Formula; Symmetry; Method; Incompressibility [GPa]; expt.
Sc2MnFeSi2; No. 115; SevenNet-l3i5 (machine-learned potential); 115; -
RbCoF3; No. 221; PET-OMat-S (machine-learned potential); 68; bulk modulus = 80.1 GPa (adiabatic)
HfZrCN; No. 123; PET-MAD-S 1.6 (machine-learned potential); 211; -
cubic ZrOS; -; PET-OMat-S+D3(BJ) (machine-learned potential); 137; -